{"compound": "ScInAlN3", "space_group": "P3m1", "system": "-1.5% uniaxial strain along [1-100]", "method": "DFT (PBEsol)", "remark": "without LO-TO splitting", "highest phonon wavenumber at q = 0 (without LO–TO splitting) [cm⁻¹]": 670}
{"compound": "Cd4MgTe5", "space_group": "R3m", "method": "DFT (r2SCAN)", "remark": "without LO-TO splitting", "highest phonon wavenumber at q = 0 (without LO–TO splitting) [cm⁻¹]": 263}
{"compound": "GaSeCl", "space_group": "P21/m", "method": "PET-OMat-S+D3(BJ) (machine-learned potential)", "remark": "without LO-TO splitting", "highest phonon wavenumber at q = 0 (without LO–TO splitting) [cm⁻¹]": 406}
{"compound": "GdAuZn2Ga", "space_group": "I-4m2, #119", "method": "SevenNet-l3i5 (machine-learned potential)", "remark": "without LO-TO splitting", "highest phonon wavenumber at q = 0 (without LO–TO splitting) [cm⁻¹]": 229}
{"compound": "MgMnNi4Au2N2", "space_group": "I4/mmm, #139", "system": "biaxial ε_∥ = -1%, (100) plane", "method": "DFT (PBEsol)", "remark": "not the ground state; without LO-TO splitting", "highest phonon wavenumber at q = 0 (without LO–TO splitting) [cm⁻¹]": 654}
{"compound": "W2RuNi", "space_group": "I4/mmm, #139", "method": "DFT (PBEsol)", "remark": "without LO-TO splitting", "highest phonon wavenumber at q = 0 (without LO–TO splitting) [cm⁻¹]": 253}
{"compound": "Ca2GeTe2F2", "space_group": "P-4m2, #115", "method": "hybrid DFT (HSE06)", "remark": "without LO-TO splitting", "highest phonon wavenumber at q = 0 (without LO–TO splitting) [cm⁻¹]": 289}
{"compound": "two-layer pseudowollastonite (CaSiO3)", "method": "DFT (r2SCAN)", "remark": "without LO-TO splitting", "highest phonon wavenumber at q = 0 (without LO–TO splitting) [cm⁻¹]": 1172}
{"compound": "CdInSbTe", "space_group": "R3m", "method": "DFT (r2SCAN)", "remark": "without LO-TO splitting", "highest phonon wavenumber at q = 0 (without LO–TO splitting) [cm⁻¹]": 178}
{"compound": "Mg4La", "space_group": "I4/m, #87", "method": "PET-MAD-S 1.6 (machine-learned potential)", "remark": "without LO-TO splitting", "highest phonon wavenumber at q = 0 (without LO–TO splitting) [cm⁻¹]": 302}
{"compound": "Zn2Sn2As3Sb", "space_group": "C2, #5", "system": "biaxial ε_∥ = -1.6%, (001) plane", "method": "SG4", "remark": "without LO-TO splitting", "highest phonon wavenumber at q = 0 (without LO–TO splitting) [cm⁻¹]": 243}
{"compound": "Sc2TiNbO7", "space_group": "Cm", "method": "DFT (r2SCAN)", "remark": "without LO-TO splitting", "highest phonon wavenumber at q = 0 (without LO–TO splitting) [cm⁻¹]": 802}
{"compound": "PtAu", "space_group": "R-3m, #166", "system": "keeping the PtPd lattice", "method": "DFT (r2SCAN)", "remark": "without LO-TO splitting", "highest phonon wavenumber at q = 0 (without LO–TO splitting) [cm⁻¹]": 212}
{"compound": "Fe5Pt", "space_group": "Cmmm, #65", "method": "hybrid DFT (HSE06)", "remark": "doubtful: the run may have ended in a false, metastable or unconverged electronic or spin state; without LO-TO splitting", "highest phonon wavenumber at q = 0 (without LO–TO splitting) [cm⁻¹]": 283}
{"compound": "AgZn2GaSe4", "space_group": "I-42m, #121", "system": "uniaxially strained by +2.4% along [110], zero transverse strain", "method": "hybrid DFT (HSE06)", "remark": "without LO-TO splitting", "highest phonon wavenumber at q = 0 (without LO–TO splitting) [cm⁻¹]": 242}
{"compound": "PbBrI", "space_group": "C2/m, #12", "method": "r²SCAN+rVV10", "remark": "without LO-TO splitting", "highest phonon wavenumber at q = 0 (without LO–TO splitting) [cm⁻¹]": 122}
{"compound": "MoAlN2", "space_group": "I41/amd", "method": "DFT (PBEsol)", "remark": "without LO-TO splitting", "highest phonon wavenumber at q = 0 (without LO–TO splitting) [cm⁻¹]": 699}
{"compound": "Mn2FeAl3", "space_group": "P4/mmm, #123", "method": "DFT (r2SCAN)", "remark": "doubtful: it relaxed to a cell whose proportions differ from the given one's by over 8%; without LO-TO splitting", "highest phonon wavenumber at q = 0 (without LO–TO splitting) [cm⁻¹]": 346}
{"compound": "Na2SnZrS4", "space_group": "P2/m, #10", "system": "keeping the Na2SnZrSe4 lattice", "method": "DFT (PBEsol)", "remark": "without LO-TO splitting", "highest phonon wavenumber at q = 0 (without LO–TO splitting) [cm⁻¹]": 280}
{"compound": "Pb5Au2O8", "space_group": "I4/mmm, #139", "method": "DFT (r2SCAN)", "remark": "without LO-TO splitting", "highest phonon wavenumber at q = 0 (without LO–TO splitting) [cm⁻¹]": 533}
{"compound": "Zn2HgSe2Te", "space_group": "Cm, #8", "system": "sheared by +0.75% between the [100] and [010] axes", "method": "DFT (r2SCAN)", "remark": "without LO-TO splitting", "highest phonon wavenumber at q = 0 (without LO–TO splitting) [cm⁻¹]": 211}
{"compound": "zinc-blende ZnSe", "space_group": "F-43m", "method": "Stillinger-Weber (force field)", "remark": "without LO-TO splitting", "highest phonon wavenumber at q = 0 (without LO–TO splitting) [cm⁻¹]": 338, "experiment": "highest zone-centre phonon = 205 cm⁻¹ (zinc blende, powder, 300 K, Raman scattering)"}
{"compound": "Nb2Ti3Ir", "space_group": "R-3m", "method": "SevenNet-0 (machine-learned potential)", "remark": "without LO-TO splitting", "highest phonon wavenumber at q = 0 (without LO–TO splitting) [cm⁻¹]": 287}
{"compound": "Ag2AlBS4", "space_group": "I-4", "method": "DFT (r2SCAN)", "remark": "without LO-TO splitting", "highest phonon wavenumber at q = 0 (without LO–TO splitting) [cm⁻¹]": 603}